1. ScInN2 [Pmc21, No. 26]: a thermal average over PBEsol's bands (fitted to HSE06's) HSE06 conductivity effective mass of electrons 0.342 m_0
2. ScZrNi2Sn2 [R3m, No. 160]: r²SCAN, with independent particles imaginary part of the film's refractive index at 248 nm 2.79, n (film, λ = 248 nm) 2.19
3. Ca7Bi3O2 [Cmmm, No. 65]: r²SCAN+rVV10 net magnetization 0.0 μB per atom
4. Ti3Zn2Al2 [I4/mmm, No. 139], (001) surface plane: r2SCAN workfunction 3.8 eV
5. Cu2MgSiSe4 [Pmn21, No. 31]: AMSET without the carriers' screening of phonons (r²SCAN's bands fitted to HSE06's, with spin-orbit coupling) μ_h (AMSET, 900 K) 7 cm²/Vs, maximum p-type power factor at 900 K from AMSET 11.6 μW/(cm K²), thermoelectric power from AMSET for 10¹⁹ holes/cm³ at 900 K 481 μV K⁻¹, ZT_max (p-type, T = 900 K, κ_ph assumed) 0.64, AMSET-calculated p-type mobility at 900 K along the axis with the second-highest mobility 5 cm²/Vs, hole POP scattering rate at 900 K (undoped crystal) 191.1 per ps
6. Sb2Se3 [Pnma]: HSE06+D3 theoretical direct gap E_g^dir 1.36 eV, crystallographic density D_x 6.22 g/cm3, ΔE vs. competing phases -53 meV per atom [expt.: smallest direct gap = 1.17 eV (orthorhombic, 298 K), density = 5.81 g/cm³ (300 K)]
7. MgP2 [Pna21]: HSEsol (remark: without LO-TO splitting) highest Γ-point phonon frequency 491 1/cm
8. Bi6TeO12 [R-3, No. 148]: r²SCAN+rVV10 theoretical direct gap E_g^dir 3.00 eV
9. VPtB [Cmcm, No. 63]: r2SCAN net magnetization 0.0 μB per atom
10. ZnGa2GeN4 [Pmn21, No. 31]: an independent-particle absorption spectrum (r²SCAN, shifted to HSE06's gap) theoretical energy of the absorption threshold above the fundamental gap 0.03 eV, Δn(589 nm) 0.024, index of refraction at 589 nm 2.27
11. Pa2Co2Al [P4/mbm, No. 127]: r²SCAN, intrinsic part, bands filled at 300 K SHC for spin along the spin-current direction (r2SCAN) 65 ħ/e S/cm, spin Hall conductivity σ_SH from the r2SCAN meta-GGA 398 ħ/e S/cm
12. Ba3Pd4Tl7 [C2/m]: r2SCAN net magnetization 0.0 μB per atom
13. Bi4Te3S3 [Cm]: rev-vdW-DF2 theoretical electronic band gap 0.2 eV [expt.: Bi2Te1.5S1.5 (alloy, R-3m): band gap = 0.2 eV (ARPES at 10-80 K)]
14. AcTiO3 [Pm-3m, No. 221]: r2SCAN crystallographic density D_x 8.40 g/cm3, ΔE vs. competing phases 5 meV per atom, cohesive energy of the solid 6.85 eV per atom, Fermi-level density of states 0.35 per eV per atom
15. Mg3CdO4 [Pmn21, No. 31]: AMSET without the carriers' screening of phonons (r²SCAN's bands fitted to HSE06's, with spin-orbit coupling) n-type carrier mobility at 900 K computed with AMSET 13 cm²/Vs, (S²σ)_max (n-type, T = 900 K, AMSET) 2.6 μW/(cm K²), AMSET-predicted Seebeck coefficient α at 900 K for 10¹⁹ cm⁻³ electron doping -292 μV K⁻¹, peak n-type ZT at 900 K with an assumed lattice thermal conductivity 0.19, μ_e (AMSET, 900 K, second-best axis) 13 cm²/Vs, polar optical phonon scattering rate of electrons in the pure crystal at 900 K 313.1 per ps
16. MgTi3 [P63/mmc, No. 194]: r2SCAN net magnetization 0.0 μB per atom